formula, space group, system, functional, remark, result, experiment
Bi2LiNaO6, No. 146, -, DFT-PBEsol, -, average volume per atom 12.6 Å³ per atom, -
GeSi3, No. 160, "(0001) biaxial strain, ε = -1%", DFT-PBEsol, -, strain along the (0001) plane normal 0.454 %, -
NaSbSeTe, R3m, -, DFT-PBEsol, -, formation enthalpy -0.57 eV per atom, -
rock-salt silver fluoride, No. 225, "(110) biaxial strain, ε = +1%", DFT-PBEsol, doubtful, density of states N(E) averaged over approximately EF ± 0.2 eV 0.213 states/eV per atom, -
K2O7Zn6, No. 136, "under biaxial strain of -2.4% in the (001) plane, other dimensions fixed", DFT-r2SCAN, -, ⟨dNN⟩ 2.017 Å; minimum first-shell distance around Zn 1.853 Å; longest Zn bond length in the first coordination shell 1.993 Å, -
SnSe, P63/mmc, -, DFT (LDA), -, average volume per atom 25.6 Å³ per atom, SnSe (Fm-3m): volume 27.27 Å³/atom (diffraction)
MoSe4W, No. 164, -, DFT (LDA), -, calculated electronic band gap 0.82 eV, "Mo0.5W0.5Se2 (monolayer, P63/mmc): optical gap 1.63 eV (monolayer, 12 K, photoluminescence)"
Ag3Se2, No. 113, keeping the Cu3Se2 lattice, DFT-PBE, -, density of states N(E) averaged over approximately EF ± 0.2 eV 0.634 states/eV per atom, -
La2P2TeZn, No. 187, "(0001) biaxial strain, ε = +0.75%", DFT-PBE, -, calculated minimum direct band gap 1.616 eV, -
MgSeTeZn, No. 25, -, PET-OMat-S (machine-learned potential), -, formation enthalpy -0.80 eV per atom, -
KLaO6Sn2, No. 123, "(001) biaxial strain, ε = +3%", DFT-r2SCAN, -, mean in-plane stress σ∥ (positive = tensile) 8.774 GPa, -
rutile germanium dioxide, No. 136, -, SevenNet-0+D3(BJ) (machine-learned potential), -, formation enthalpy -1.76 eV per atom, "formation enthalpy -580.2 kJ/mol (crII, 298.15 K)"